| compound | space group | case | lab value | method | result |
|---|---|---|---|---|---|
| Ba10CaLa | I4/mmm | biaxially strained by -1% in the (100) plane | - | MACE-MPA-0 (machine-learned potential) | lowest optical phonon at the zone centre (negative if imaginary) 26.20 cm⁻¹ |
| CoGe | Pnma | biaxially strained by -3% in the (010) plane, cell otherwise fixed | unstrained CoGe (P213): band gap = 0 eV (metallic, no gap) | LDA | theoretical band gap 0.00 eV |
| KYTe2 | R-3m | - | - | PBEsol | mean electronic relative permittivity 6.894; long-wavelength refractive index (mean over directions) 2.626 |
| Rh3Sn | I4/mmm | biaxially strained by -3% in the (100) plane | - | HSE06 | lowest optical phonon at the zone centre (negative if imaginary) -36.46 cm⁻¹ |
| Sr3Al2As4 | C2/c | pressure: 1 GPa | - | HSE06 | theoretical smallest direct gap 1.764 eV |
| Pb2MgSnSe4 | P2/m | ε_[010] = +0.75%, uniaxial | - | r²SCAN+rVV10+SOC | volume 26.3 Å³/atom |
| inverse Heusler Mn2NiGa | F-43m | - | - | PBEsol+SOC | net magnetic moment 1.79 μB/atom |
| CoNiHg2 | P4/mmm | - | - | r²SCAN | volume 15.7 Å³/atom |
| In2Al3N5 | R3m | biaxially strained by +1% in the (0001) plane | - | r²SCAN | lowest optical phonon at the zone centre (negative if imaginary) 64.42 cm⁻¹; mean electronic relative permittivity 5.425; long-wavelength refractive index (mean over directions) 2.329 |
| Mn3FeAl6 | Amm2 | - | - | PET-OMat-S (machine-learned potential) | volume 13.0 Å³/atom |
| AlVO4 | P2/c | - | - | LDA | formation energy -3.02 eV/atom |
| Ag2TeI6 | R-3 | - | - | optB88-vdW | hole mass (harmonic mean over directions) 0.974 m_e |